Calculated properties

| compound | symmetry | system | functional | remark | net magnetization [μ_B/atom] | experimental value |
|---|---|---|---|---|---|---|
| WVS3Se | P3m1 | - | MS2 | - | 0.15 | - |
| monoclinic Ge3Ni2O8 | C2/m | - | r2SCAN | - | 0.31 | - |
| trigonal PtS6VZr | P3m1 | - | r²SCAN+D3(BJ) | - | 0.12 | - |
| tetragonal CoFe2Ni2Pt | P4mm | -2.4% biaxial strain in the (110) plane, other dimensions held | mTASK | - | 1.67 | - |
| TiNb2Au9 | P-3m1 | - | PBEsol+SOC | doubtful: a missing or small moment may come from starting with too little spin, or none | 0.00 | - |
| rhombohedral Cl6CrW | R-3 | - | r2SCAN | not the ground state; doubtful: the run may have ended in a false, metastable or unconverged electronic or spin state | 0.47 | - |
| CrCu4In | F-43m | - | r2SCAN | - | 0.64 | - |
| PtVTe3S | P3m1 | - | rVV10 | - | 0.26 | - |
| cubic Co2ScZr | Fm-3m | - | v2-sregTM | - | 0.30 | - |
| Re3FeB4 | Pm | - | PBEsol | - | 0.15 | - |
| Ni4Au | R-3m | at 6 GPa | MS1 | - | 0.61 | - |
| tetragonal GeMn2Pt | P4/mmm | -3.6% uniaxial strain along [100], other dimensions held | WC | - | 1.49 | - |
| cubic ErMnNi4 | F-43m | - | r2SCAN | - | 1.42 | - |
| hexagonal CMnN2 | P-6m2 | on the lattice of FeCN2 | HSE06 | - | 0.00 | - |
| Ni2GeO4 | Fd-3m | at 8 GPa | HSE12s | - | 0.57 | - |
| rhombohedral F6FrRh | R-3 | - | r2SCAN | - | 0.25 | - |
| LaMn2AlGaSi | P4mm | - | PBEsol | - | 0.22 | - |
| tetragonal Cu2O4Si | I-42d | +1.6% biaxial strain in the (001) plane | r²SCAN+D4 | - | 0.29 | - |
| tetragonal MnNaSe2 | I-4m2 | - | r2SCAN | - | 1.00 | - |
| tetragonal BrI5K2Mn | I4mm | - | LDA | - | 0.36 | - |
| hexagonal FeGe | P6/mmm | - | HSEsol | - | 1.30 | FeGe (cubic B20, P213): saturation moment per atom 0.5 μB |
| tetragonal Co2Sb2Zr | I4/mmm | - | HSE12 | doubtful: it relaxed to a cell whose proportions differ from the given one's by over 8% | 0.56 | - |
| rhombohedral IrLa6O12 | R-3 | +0.8% uniaxial strain along [0001] | r²SCANh | - | 0.16 | - |
| tetragonal GaNi2Pd | P4/mmm | on the lattice of PdNi2Al | AM05+SOC | - | 0.18 | - |
| Ta3Ni | Pm-3n | on the lattice of V3Ni | r2SCAN | - | 0.00 | - |
| cubic AuCu4Er | F-43m | -1.2% biaxial strain in the (001) plane | HSE06 | - | 0.56 | - |
| BaNi2Pb2O7 | I4/mmm | - | AM05 | not the ground state | 0.28 | - |
| cubic Pt4RuTa | F-43m | - | r2SCAN | - | 0.25 | - |
| CuV2O6 | P-1 | +1% uniaxial strain along [001], other dimensions held | WC | - | 0.11 | - |
| tetragonal Mn2Pt3 | I4/mmm | - | PBEsol | not the ground state | 1.65 | - |
| rhombohedral CoNi3PdPt | R3m | - | PBEsol | - | 0.73 | - |
| AlB2-type CrB2 | P6/mmm | - | HSE06 | - | 0.78 | - |